Zr8Mn [I4/mmm]
functional: DFT-r2SCAN
plasma frequency ωp: 3.44 eV
RMS Fermi velocity: 2.82 ×10⁵ m/s
resistivity–mean free path product (ρλ): 13.0 ×10⁻¹⁶ Ω m²
minimum unscreened plasma frequency: 3.37 eV
largest intraband plasma frequency: 3.58 eV
ρ × λ (best axis): 11.9 ×10⁻¹⁶ Ω m²

NiPd3Te2 [Ibam]
functional: DFT-r2SCAN
electric field gradient Vzz at Ni: 2.48 ×10²¹ V/m²
electric field gradient asymmetry η at the nickel nucleus: 0.57
magnitude of CQ(Ni): 9.73 MHz
position of the highest-frequency peak in the nickel NQR spectrum: 5.13 MHz
electric field gradient Vzz at Te: -7.50 ×10²¹ V/m²
electric field gradient asymmetry η at the tellurium nucleus: 0.01

RbKHgO [Imm2]
functional: r2SCAN+rVV10
hull distance: 89 meV/atom
E_coh per atom: 2.17 eV per atom
ρ: 4.95 g cm⁻³
formation enthalpy with spin-orbit coupling: -0.831 eV per atom

LiHfF5 [C2/c]
functional: r2SCAN shifted to the HSE06 gap
direct absorption onset at α = 1 μm⁻¹: 9.46 eV
calculated absorption edge offset above Eg: 0.18 eV
direct absorption onset at α = 10 μm⁻¹: 9.70 eV
absorption coefficient at 589 nm from direct transitions: 0.00 per μm
maximum theoretical PV efficiency for a 0.5-micrometer-thick absorber (direct absorption only): 0.0 %

K6NbTlAs4 [Pnma]
functional: r2SCAN+rVV10 shifted to the HSE06 gap
RI at 589 nm (along a): 3.65
refractive index n along [010] at λ = 589 nm: 3.14
refractive index nc at 589 nm: 3.98

BaHI2 [C2/m]
functional: DFT-HSE06
calculated smallest direct band-gap energy Eg,dir: 4.82 eV
bandgap calculated with spin–orbit coupling (SOC): 4.34 eV
calculated minimum direct band gap with spin-orbit coupling: 4.67 eV

ScHf2ZrAs4 [P2/m]
functional: DFT-r2SCAN
CIELAB lightness: 66
a* (CIELAB colour): 0.00
b* coordinate in CIELAB colour space: -2
chroma C*: 2

MgGa2GeO6 [C2/c]
functional: DFT-r2SCAN
ΔHf: -2.10 eV per atom

DyAlO3 perovskite
functional: DFT-r2SCAN
stiffness coefficient c44: 149 GPa
stiffness coefficient c55: 108 GPa
stiffness coefficient c66: 173 GPa

La2Au3Ga4Al [P-4m2]
functional: DFT-r2SCAN
interband part of Im ε(ω) at a photon energy of 0.5 eV: 67
interband part of Im ε(ω) at a photon energy of 0.75 eV: 30
interband part of Im ε(ω) at a photon energy of 1 eV: 27
interband part of Im ε(ω) at a photon energy of 1.25 eV: 19
interband part of Im ε(ω) at a photon energy of 1.5 eV: 17
interband part of Im ε(ω) at a photon energy of 2 eV: 21

Eu2H5 [I41/amd]
functional: DFT-r2SCAN
calculated E_CBM − E_VBM in the gapped spin channel: 1.68 eV

C10H11BrClNO3 [P21]
functional: r2SCAN+rVV10
dE_g/dP: -52.9 meV/GPa
calculated dE_g/d ln V: 0.76 eV
calculated rate of change of the minimum vertical gap with the natural logarithm of volume: 0.78 eV
incompressibility K: 14.4 GPa

Pd4Au4Sn [I4/mmm]
functional: DFT-r2SCAN
σ_abs/V for a small spherical nanoparticle in water at λ = 400–700 nm: 19 μm²/μm³
σ_abs/V for a small spherical nanoparticle in water at λ = 700–1350 nm: 4.7 μm²/μm³

La2Ni3RuGa4 [P-4m2]
functional: DFT-r2SCAN
remark: metallic, and in good metals electrons carry most of the heat
B/G ratio: 2.88
longitudinal acoustic velocity: 4.56 km/s
S-wave velocity VS: 2.22 km/s
average elastic wave velocity vm: 2.50 km/s
θ_Debye: 285 K
minimum lattice thermal conductivity κ_min: 0.74 W/(m K)

Fe6AlSi [P4/mmm]
functional: DFT-r2SCAN
V/N: 11.7 A^3/atom

La4As2TeSe [P2/m]
functional: r2SCAN+rVV10
ΔHf: -2.00 eV per atom

MgNi2O4 [I41/amd]
functional: r2SCAN+U
electric field gradient Vzz at Mg: -0.59 ×10²¹ V/m²
electric field gradient asymmetry η at the magnesium nucleus: 0.00
magnitude of CQ(Mg): 2.82 MHz
position of the highest-frequency peak in the magnesium NQR spectrum: 0.845 MHz
electric field gradient Vzz at Ni: -4.79 ×10²¹ V/m²
electric field gradient asymmetry η at the nickel nucleus: 0.31

WAs2O8 [C2/m]
functional: r2SCAN+rVV10 shifted to the HSE06 gap
RI (long-wavelength limit): 1.93
optical dielectric constant: 3.71
real refractive index (589 nm): 1.97
long-wavelength refractive-index anisotropy: 0.136
birefringence at 589 nm: 0.140
Vd: 30

YPt7 [Fm-3m]
functional: DFT-r2SCAN
Pt–Pt nearest-neighbor distance: 2.84 Å
dNN(Y–Pt): 2.84 Å

Ga2O3 [R3m]
functional: DFT-r2SCAN
mn* parallel to the (001) plane: 0.25 m₀
electron effective mass along the c axis: 0.26 m₀
experiment: Ga2O3 (beta, monoclinic, C2/m): electron mass 0.28 m_e; Ga2O3 (β, C2/m): electron mass 0.28 m_e (isotropic average, n-type, optical Hall effect)

YGaAl [Pnma]
functional: DFT-r2SCAN
elastic shear modulus: 55.9 GPa
Young's modulus of elasticity: 137 GPa
Poisson's ratio ν: 0.22
ρ: 5.02 g cm⁻³
incompressibility K: 81.8 GPa
universal elastic anisotropy (AU): 0.41

K2SmP2S7 [C2]
functional: r2SCAN+rVV10 shifted to the HSE06 gap
RI (long-wavelength limit): 2.12
optical dielectric constant: 4.50
real refractive index (589 nm): 2.20
long-wavelength refractive-index anisotropy: 0.122
birefringence at 589 nm: 0.145
Vd: 18

HfTiSn [P-62m]
functional: DFT-r2SCAN
Sn 5p electron count per atom (filled states): 3.2
DOS-weighted average of E − EF over occupied Sn 5p states: -2.91 eV

CaLa2In2 [P4/mbm]
functional: DFT-r2SCAN
Ca magnetic moment: 0.10 Bohr magnetons
La magnetic moment: 0.13 Bohr magnetons